Simulation summary

Compound & Space group & System & Theory & Remark & Theoretical energy gap [eV] & measured \\
\hline
tetragonal LaVO4 & I41/amd & +2% biaxial strain in the (100) plane & DFT (PBEsol) & - & 2.90 & unstrained LaVO4 (monoclinic monazite, P21/c): band gap = 3.5 eV (powder) \\
GaP$_{6}$Sb & #160 & -1% biaxial strain parallel to (0001) & DFT (PBEsol) & - & 0.00 & - \\
MoSeTe & #187 & +5.4% shear deformation between [11$\bar{2}$0] and [1$\bar{1}$00] & HSE06@PBE & - & 0.74 & - \\
wurtzite AlAs & P63mc & +1.2% biaxial strain in the (10-10) plane & HSE06@PBE & - & 2.22 & unstrained AlAs (F-43m): band gap = 2.16 eV (298 K) \\
Al$_{2}$As$_{8}$Ga$_{3}$In$_{3}$ & #156 & - & DFT (PBE) & - & 0.00 & - \\
ScAlN2 & R-3m & - & HSE06 hybrid DFT & - & 1.96 & - \\
Ge$_{2}$Lu$_{2}$O$_{7}$ & #227 & at the lattice parameters of Lu$_{2}$Zr$_{2}$O$_{7}$ & PBE0 & - & 4.01 & - \\
In2PAs & P-4m2 & - & HSE06 hybrid DFT & - & 1.15 & - \\
O$_{4}$TaY & #115 & - & AM05 & - & 2.26 & O4TaY (phase not stated): optical gap = 5.1 eV (absorbance spectrum) \\
MoO$_{6}$W & #6 & -1.5% biaxial strain parallel to (001) & revPBE & - & 1.12 & - \\
GeS & #160 & - & PBEsol0 & doubtful: the step to a band edge, which was taken from another method's bands, may not hold here & 0.76 & GeS (orthorhombic distorted rocksalt, Pnma): band gap = 1.7 eV \\
Cd$_{3}$Se$_{4}$Zn & #4 & [001] axis strained by +1.5%, remaining dimensions unchanged & HSE06@PBE & - & 1.52 & - \\